First-principles data

white elemental phosphorus (space group No. 2)
functional: HSE06+D3(BJ)
theoretical electronic band gap: 3.28 eV
lab value: band gap = 1.9 eV (fibrous red phosphorus)

In2Al3As3P2 (space group Imm2)
functional: optB88-vdW
theoretical electronic band gap: 1.08 eV

InGaAl4Te6 (space group Cm)
functional: RS-DDH+SOC
theoretical electronic band gap: 1.96 eV

Sc₃AsSe₃Te₃ (space group No. 160)
functional: DD-r2SCANH
theoretical electronic band gap: 0.67 eV

AlLuY₂O₆ (space group No. 148)
functional: TASK
theoretical electronic band gap: 6.07 eV

β-GaSe (space group P63/mmc), +2% biaxial strain in the (10-10) plane, other dimensions held
functional: MN15-L
theoretical electronic band gap: 1.62 eV
lab value: unstrained GaSe (P63/mmc): band gap = 2.0 eV

orthorhombic tridymite (silicon(IV) oxide) (space group No. 20), +0.5% biaxial strain in the (001) plane
functional: DD-RSH-CAM
theoretical electronic band gap: 10.99 eV
lab value: unstrained SiO2 (phase not stated): band gap = 9.0 eV (300 K)

PbAg₂S₃ (space group No. 36), on the lattice of Ag2GeS3
functional: HSE06 hybrid DFT
theoretical electronic band gap: 0.00 eV

SnCd₄Se₃Te₂ (space group No. 160), on the lattice of Pb4SnSe3Te2
functional: HSE06 hybrid DFT
remark: doubtful: a control may not isolate what it is meant to, or may not be quite as described
theoretical electronic band gap: 0.69 eV

Li₂N₃Br (space group No. 127)
functional: HSE06 hybrid DFT
theoretical electronic band gap: 4.51 eV

ReTiSeTe₃ (space group No. 156)
functional: r2SCAN meta-GGA
theoretical electronic band gap: 0.00 eV

Mg3HgO4 (space group Imm2)
functional: HSE06 hybrid DFT
theoretical electronic band gap: 2.17 eV

MoHf₃N₄ (space group No. 139)
functional: vdW-DF-cx
theoretical electronic band gap: 0.00 eV

Cu2HgGeSe2Te2 (space group Fmm2), +1.6% biaxial strain in the (010) plane
functional: HSE06 hybrid DFT
remark: doubtful
theoretical electronic band gap: 0.37 eV

Zn₃BeSeTe₂S (space group No. 25)
functional: r2SCAN+D3(BJ)
theoretical electronic band gap: 1.74 eV

CuAuCsTe₂ (space group No. 67)
functional: HSE06 hybrid DFT
remark: doubtful: it relaxed to a cell whose proportions differ from the given one's by over 8%
theoretical electronic band gap: 0.00 eV

aluminium monotelluride (space group No. 12)
functional: HISS+SOC
theoretical electronic band gap: 2.28 eV

Sn4SSe2Te (space group Pmm2)
functional: optB86b-vdW
theoretical electronic band gap: 0.00 eV

Ta3In3Al2 (space group P-62m)
functional: HSE06 hybrid DFT
theoretical electronic band gap: 0.00 eV

MgB₂GeO₆ (space group No. 148)
functional: rMGGAC
theoretical electronic band gap: 5.92 eV

W2Mo2Si7Ge (space group I4mm), at 3 GPa
functional: HISS+SOC
theoretical electronic band gap: 0.00 eV

SrH₂Se₂ (space group No. 12)
functional: HSE06+D3(BJ)
theoretical electronic band gap: 3.79 eV

CaBa (space group No. 227), on the lattice of BaSr
functional: HSE06 hybrid DFT
theoretical electronic band gap: 0.00 eV

Au₂Ge₂BiSb (space group No. 6), +1% uniaxial strain along [001], other dimensions held
functional: HSE06 hybrid DFT
remark: doubtful: it relaxed to a cell whose proportions differ from the given one's by over 8%
theoretical electronic band gap: 0.00 eV

Ca2SnO4 (space group Pbam)
functional: DD-r2SCANH
theoretical electronic band gap: 5.74 eV
lab value: band gap = 5.05 eV

Rh₃Sc₂Ca (space group No. 123), on the lattice of CaSc2Pt3
functional: HSE12s
theoretical electronic band gap: 0.00 eV

Y₂SbSe (space group No. 123)
functional: DFT-LDA
theoretical electronic band gap: 0.00 eV

vanadium tetraphosphide (space group No. 12)
functional: HSE06 hybrid DFT
theoretical electronic band gap: 0.00 eV

RuTi₅ (space group No. 65)
functional: HSE06 hybrid DFT
theoretical electronic band gap: 0.00 eV

ZnMg₃O₄ (space group No. 221), -4.5% uniaxial strain along [111]
functional: r2SCANh
theoretical electronic band gap: 4.11 eV

chalcopyrite silver indium ditelluride
functional: PBEsol+D3(BJ)
theoretical electronic band gap: 0.17 eV
lab value: band gap = 0.96 eV

Pd2AuInSn (space group P3m1)
functional: DFT-LDA
theoretical electronic band gap: 0.00 eV